Task: estimate the EAM (force field) result for PdAg2 in Immm (at 9 GPa).
Answer: atomic volume 15.2 Å3/atom

Q: What does DFT (PBE) give for BeAu2 in I4/mmm?
A: The atomic volume is 14.6 Å3/atom.

Task: estimate the MACE-MPA-0 (machine-learned potential) result for PdNiGe in P3m1 (-1.6% biaxial strain in the (0001) plane).
Answer: atomic volume 14.3 Å3/atom

Q: What does GFN1-xTB (tight binding) give for ScSn3Si4 in Pm-3m?
A: The atomic volume is 17.9 Å3/atom.

Task: estimate the SevenNet-0+D3(BJ) (machine-learned potential) result for LaSi2TaO8 in I-4m2 (at 7.5 GPa).
Answer: atomic volume 11.4 Å3/atom

Task: estimate the DFT (LDA) result for WNb3 in P2/m.
Answer: atomic volume 16.7 Å3/atom

Task: estimate the DFT (PBEsol) result for Ti2NbMoAl12 in Pmmm (-1% biaxial strain in the (100) plane).
Answer: atomic volume 15.2 Å3/atom

Task: estimate the DFT (LDA) result for YLuAl2O6 in I-42m.
Answer: atomic volume 9.6 Å3/atom

Task: estimate the DFT (PBEsol) result for Ta3Nb5N8 in P3m1 (+1% uniaxial strain along [0001]).
Answer: atomic volume 10.7 Å3/atom

Task: estimate the DFT (PBE) result for Ba2SrTi3O9 in Amm2.
Answer: atomic volume 13.1 Å3/atom

Task: estimate the PET-OMat-S (machine-learned potential) result for Ni4SiGe3 in Pm (+1% uniaxial strain along [001]).
Answer: atomic volume 13.3 Å3/atom

Task: estimate the DFT (PBEsol) result for rutile titanium dioxide in P42/mnm (-1% uniaxial strain along [001]).
Answer: atomic volume 10.3 Å3/atom
Experimentally, unstrained TiO2 (P42/mnm) has a volume of 10.41 Å³/atom (diffraction).